Calculated properties

An ultrathin sheet of alpha-titanium trichloride (2 layers thick) was studied in HSEsol, where its maximum site-projected spin moment equals 0.910 Bohr magnetons. Cs at the Ba position in double perovskite Ba$_2$NaOsO$_6$ (1-in-8 replacement) was studied in vdW-DF-C09, where its maximum site-projected spin moment equals 0.000 Bohr magnetons. A neutral Ge vacancy (site 2 of 3) in Ge3Si3N8 (space group Pm) (28-atom cell) was studied in GGA-PBEsol (remark: doubtful: differences from other cells or methods may come from unequal k-meshes, smearings or other settings), where its maximum site-projected spin moment equals 0.370 Bohr magnetons. Within PBE+D3(BJ), tolbachite (copper(II) chloride) is found to have a maximum site-projected spin moment of 0.497 Bohr magnetons. When it is measured, the ordered moment is 0.5 μB (for Cu, at 2 K, by neutron diffraction, on a powder). Within r²SCAN+rVV10, MnCl2 (space group Ccce) is found to have a maximum site-projected spin moment of 4.395 Bohr magnetons. Co$_3$Zn$_2$O$_8$ (space group P6$_3$mc) was studied in WC, where its maximum site-projected spin moment equals 0.601 Bohr magnetons. Within r2SCAN meta-GGA, Mg at the Bi position (site 2 of 2) in a sheet of Bi$_2$InSbS$_2$Te$_4$ (1-in-4 replacement) is found to have a maximum site-projected spin moment of 0.105 Bohr magnetons. MnNiAlSi(1 1 0) surface (space group F$\bar{4}$3m) (t$_{film}$ = 4.0 Å) was studied in GGA-PBE, where its maximum site-projected spin moment equals 3.023 Bohr magnetons. Within GGA-PBE, Cu2SeSO8 (space group Amm2) is found to have a maximum site-projected spin moment of 0.640 Bohr magnetons. CFTS (space group Fmm2) was studied in GGA-PBE, where its maximum site-projected spin moment equals 3.191 Bohr magnetons. Li$_2$MnO$_2$(0001) surface (space group P$\bar{3}$m1) (t$_{film}$ = 10.5 Å) was studied in PW91, where its maximum site-projected spin moment equals 4.507 Bohr magnetons. Within DFT-LDA, Pr2Co2I (space group P63/mmc) is found to have a maximum site-projected spin moment of 0.000 Bohr magnetons. Within GGA-PBEsol, Bi at the Sn position in ilmenite-type zinc metastannate (space group R$\bar{3}$) (1-in-8 replacement) is found to have a maximum site-projected spin moment of 0.142 Bohr magnetons. Within MS2, an ultrathin sheet of chromium sulfide bromide (space group Pmmn) (1L) is found to have a maximum site-projected spin moment of 2.930 Bohr magnetons. An ultrathin sheet of VCrBr$_5$Cl was studied in GGA-PBE, where its maximum site-projected spin moment equals 2.750 Bohr magnetons. Within DFT-LDA, a sheet of CdCl2-type CoCl2 (space group R-3m) (1 layer) is found to have a maximum site-projected spin moment of 2.419 Bohr magnetons.